α-bismuth monoiodide was studied in r2SCAN+D3(BJ), where its calculated smallest direct gap equals 0.923 eV. Experiment gives BiI (C2/m) a band gap of 0.17 eV (roughly, a direct gap, at 80 K, by angle-resolved photoemission, on a single crystal). LaScO₃ (lanthanum scandate) in P3̄m1 was studied in DFT (PBEsol), where its calculated smallest direct gap equals 2.913 eV. Experiment gives LaScO3 (Pnma) a band gap of 6.0 eV (onset of optical conductivity). Within HSE06@PBE, B1 aluminum nitride (biaxially strained by -1% in the (111) plane) is found to have a calculated smallest direct gap of 7.350 eV. As measured, AlN (F-43m) has a smallest direct gap of 5.93 eV (film, spectroscopic ellipsometry). Within HSE06@PBE, tetragonal zirconia is found to have a calculated smallest direct gap of 6.192 eV. In the lab, ZrO2 (tetragonal, P42/nmc) shows a smallest direct gap of 5.87 eV (film, nanostructure, 5 nm layers in Al2O3 nanolaminate, Al2O3 absorption subtracted, optical transmission and reflection). Hf₂TiGeO₈ in Cm (biaxially strained by -0.5% in the (001) plane) was studied in DFT (PBEsol), where its calculated smallest direct gap equals 3.152 eV. Within r2SCAN+rVV10, ordered Mg₀.₅Cd₀.₅PbO₂ in I4mm (biaxially strained by +1.6% in the (001) plane, cell otherwise fixed) is found to have a calculated smallest direct gap of 0.529 eV. Within HSE06@PBE, W2Mo2S7Se in Pm (-2.4% biaxial strain in the (001) plane) is found to have a calculated smallest direct gap of 1.766 eV. Within WC, ordered Mg₀.₅Zn₀.₅O in P3m1 (biaxially strained by +1% in the (0001) plane) is found to have a calculated smallest direct gap of 1.450 eV. As measured, Mg0.5Zn0.5O (alloy, P63mc) has a band gap of 4.5 eV (film).